| formula | symmetry | system | experiment | method | remark | result |
|---|---|---|---|---|---|---|
| wolframite-type NiMoO4 | P2/c | +1.2% uniaxial strain along [100] | unstrained NiMoO4 (C2/m): ordered moment = 1.45 μB (for Ni, 1.5 K, neutron powder diffraction) | r2SCAN | not the ground state | maximum local spin moment 1.653 μB; strain energy 0.760 meV per atom; uniaxial stress (tension positive) 1.946 GPa |
| CaInCrF6 | #149 | same cell size and shape as CaInVF6 | - | LDA | - | maximum local spin moment 2.704 μB |
| LiFeCl6 | #2 | same cell size and shape as LiRuCl6 | - | HSE06 | - | maximum local spin moment 3.130 μB |
| CaMgVI6 | P312 | +1% biaxial strain in the (0001) plane | - | rVV10 | - | maximum local spin moment 2.735 μB; strain energy 1.096 meV per atom; average in-plane stress (σxx + σyy)/2 (tensile > 0) 0.485 GPa |
| CuF3 | C2/m | -1.6% biaxial strain in the (001) plane | - | mTASK | - | maximum local spin moment 1.117 μB |
| Fr2MoOI5 | #107 | - | - | PBEsol+SOC | not the ground state | maximum local spin moment 0.781 μB; max. abs. orbital moment on a single atom 0.101 μB |
| Gd6TeO12 | #148 | - | - | SOGGA11 | - | maximum local spin moment 6.779 μB |
| GdScO3 | Pnma | -3% uniaxial strain along [001] | - | HSE06 | - | maximum local spin moment 6.925 μB; strain energy 8.018 meV per atom; uniaxial stress (tension positive) -6.643 GPa |
| GdScO2 | R-3m | at 8 GPa | - | HSE06 | - | maximum local spin moment 6.840 μB |
| BaMnWO6 | #149 | +2% axial strain along [11-20] at fixed cross-section | - | HSE06 | - | maximum local spin moment 2.792 μB; strain energy 3.922 meV per atom; uniaxial stress (tension positive) 4.330 GPa |
| β-cobalt(II) pyroarsenate | - | at 15 GPa | - | r2SCAN | - | maximum local spin moment 2.622 μB |
| CrSbF6 | #148 | same cell size and shape as MoSbF6 | - | r²SCAN+rVV10 | - | maximum local spin moment 2.571 μB |
| rutile vanadium(IV) oxide | - | +2% axial strain along [110] at fixed cross-section | - | HSE06 | - | maximum local spin moment 0.894 μB; strain energy 6.232 meV per atom; uniaxial stress (tension positive) 9.957 GPa |
| GdTlS2 | #166 | - | - | r2SCAN | - | maximum local spin moment 7.001 μB |
| SrTiF5 | #15 | at 6 GPa | - | r2SCAN | - | maximum local spin moment 0.742 μB |
| Na3MnH6 | #148 | biaxially strained by -2.4% in the (11-20) plane | - | LDA | - | maximum local spin moment 2.338 μB |
| AgCuF6 | P312 | +1.2% shear strain between [11-20] and [1-100] | - | WC | doubtful: a missing or small moment may come from starting with too little spin, or none | maximum local spin moment 0.000 μB |
| Mn3HgS2Te2 | #156 | - | - | HSE06 | not the ground state | maximum local spin moment 4.623 μB |
| CuMn2As2O8 | #2 | same cell size and shape as CuZn2As2O8 | - | r²SCAN+rVV10 | - | maximum local spin moment 4.267 μB |
| CsOsF6 | R-3 | -1.5% uniaxial strain along [1-100] | - | LDA | - | maximum local spin moment 1.908 μB; strain energy 0.650 meV per atom; uniaxial stress (tension positive) -0.940 GPa |
| MgVI4 | #166 | uniaxial [11-20] strain of +3.6% | - | PBE0 | - | maximum local spin moment 2.837 μB |
| BaMoF6 | #166 | - | - | r2SCAN | - | maximum local spin moment 1.291 μB |
| NaLiNi2O4 | P-1 | - | - | HSE06 | - | maximum local spin moment 0.906 μB; ΔE_mix vs. P21/c NaNiO2 and P21/c LiNiO2 19.14 meV per atom |
| SrCoS2O8 | #12 | - | - | HISS | - | maximum local spin moment 2.732 μB |
| BaCuF4 | #127 | - | - | MVS | - | maximum local spin moment 0.753 μB |
| BaSrLaRuO6 | #146 | - | - | PBEsol | not the ground state; doubtful: two programs disagree under PBEsol | maximum local spin moment 1.672 μB |
| BaCuAuF6 | C2 | - | - | HSE03 | - | maximum local spin moment 0.782 μB |
| NaFeO3 | R-3c | on the lattice of NaRuO3 | - | PBEsol | - | maximum local spin moment 2.204 μB |
| Ba2LaRuO6 | #2 | at 16 GPa | Ba2LaRuO6 (P-1) at ambient pressure: ordered moment = 1.96 μB (powder, for Ru, neutron diffraction) | B3PW91 | not the ground state | maximum local spin moment 2.105 μB |
| Rb2MnCl4 (dirubidium manganese tetrachloride) | #139 | - | ordered moment = 4.4 μB (tetragonal, for Mn, 4.2 K) | LDA | - | maximum local spin moment 4.212 μB |
| Na2InRhCl6 | R3 | on the lattice of Na2LiRhCl6 | - | optB88-vdW | - | maximum local spin moment 1.617 μB |
| CsNa2CeCl6 | #146 | - | - | r2SCAN | - | maximum local spin moment 0.994 μB |